Computed values

## TiAlO3 [R3c, #161]
LDA results
net magnetic moment μ: 0.20 μ_B/atom

## In2AlAs3 [Imm2]
PBE+D4 results
V/N: 26.4 Å³/atom

## Na3As-type Rb3Sb
r2SCAN results
calculated lowest direct bandgap: 0.571 eV
experimental value: Rb3Sb (β, Fm-3m): band gap = 1.0 eV

## ordered ReS1.5Te0.5 [P3m1, #156]
PBE+D3(BJ) results
near-Fermi-level density of states (DOS, window half-width ≈ 0.2 eV): 0.685 states/eV per atom
near-E_F spin polarization: 19.56 %
maximum spin magnetic moment on a single atom: 0.471 Bohr magnetons

## Na6CS [Pmmm, #47]
LDA results
remark: doubtful: it includes the strain energy of another functional's geometry
enthalpy of formation: 0.12 eV per atom

## Cs2AuMnCl6 [P-3m1, #164]
HSEsol results
maximum spin magnetic moment on a single atom: 4.480 Bohr magnetons

## Sn4SSe3 [Cm]
MACE-MPA-0 (machine-learned potential) results
remark: doubtful: it includes the strain energy of another functional's geometry
configurational energy (Pm ordering taken as zero): -1.585 meV/atom

## ordered Sn0.5Si4.5C [Cm, #8], -2% uniaxial deformation along [010]
PET-OMat-S (machine-learned potential) results
strain energy E_s: 2.844 meV/atom
uniaxial stress σ (positive in tension): -2.563 GPa

## LaCuOSe [P4/nmm, #129], +2% (001) biaxial strain
PET-MAD-S 1.6 (machine-learned potential) results
V/N: 18.3 Å³/atom
experimental value: unstrained LaCuOSe (P4/nmm): volume = 18.19 Å³/atom (diffraction)

## MgPbAl4O8 [F-43m]
MACE-MPA-0 (machine-learned potential) results
V/N: 11.0 Å³/atom

## InCu7O4 [P2/m, #10]
PBEsol results
V/N: 13.8 Å³/atom

## ZnCNi3 [Pm-3m], on the lattice of MgCNi3
PBEsol results
mean nearest-neighbor separation: 2.043 angstrom
mean bond length between the Zn site and its 12 nearest neighbours: 2.668 angstrom